{"compound": "monoclinic Ba8Bi3AsSe2", "space_group": "P2_1/m", "method": "DFT-r2SCAN", "bulk modulus B0 [GPa]": 27}
{"compound": "rhombohedral PbSnO3", "space_group": "R-3", "method": "G0W0 with spin-orbit coupling", "calculated energy gap [eV]": 4.81, "experiment": "PbSnO3 (Fd-3m): band gap 2.8 eV (powder, UV-vis diffuse reflectance)"}
{"compound": "AlHfBO5", "space_group": "C2/c", "method": "DFT-r2SCAN", "heat of formation [eV/atom]": -3.18}
{"compound": "rhombohedral Ta16S33", "space_group": "R3m", "method": "r²SCAN+rVV10", "calculated energy gap [eV]": 0.00}